First-principles data

Within rVV10, chalcostibite CuSbS2 (Pnma) is found to have a computed least direct gap of 0.73 eV. Measurements on CuSbS2 (Pnma) find a smallest direct gap of 1.6 eV (300 K, optical absorption). Within r2SCAN+D3, CrP4 (C2/c) is found to have a spin moment of Cr of 1.36 μB. A15 V3Sn (Pm-3n) was studied in r2SCAN, where its cohesive energy equals 4.47 eV per atom. AuSe (C2/m) was studied in BEEF-vdW, with its ensemble's spread, where its formation energy equals -0.1 eV per atom. Measurements on it find a formation enthalpy of -7.95 kJ/mol (powder, 298.15 K, Knudsen effusion vapour pressure). InF3 (R-3c) was studied in PBE0, where its volume equals 16 Å³ per atom. Experimentally, it has a volume of 15.19 Å³/atom (diffraction). Within RPA, scheelite-type ZrGeO4 (on the r2SCAN structure) is found to have a bulk modulus of 236 GPa. In the lab, it shows a bulk modulus of 238 GPa (high-pressure angle-dispersive powder X-ray diffraction). TlGaTe2 (I4/mcm) was studied in BLYP, where its formation energy equals -0.4 eV per atom. Ag3CuS2 (I41/amd) was studied in LAK, where its lattice constant a equals 9.090 Å and its lattice constant c equals 11.928 Å. Measurements on it find a = 8.671, c = 11.757 Å (diffraction). Within vdW-DF2, Na2ZnGe2S6 (Cc) is found to have a lattice constant a of 7.367 Å, a lattice constant b of 12.807 Å, a lattice constant c of 11.994 Å and a cell angle β of 101.50 degrees. D024 ZrPd3 (P63/mmc) was studied in revPBE, where its lattice constant a equals 5.716 Å and its lattice constant c equals 9.396 Å. When ZrPd3 (P63/mmc) is measured, a = 5.612, c = 9.235 Å (DO24). Within PBE+D3, YVO4 (I41/amd) is found to have a formation energy of -3.1 eV per atom. Within LDA, stannite Cu2ZnGeSe4 (I-42m) is found to have a volume of 21 Å³ per atom. As measured, it has a volume of 21.73 Å³/atom (diffraction).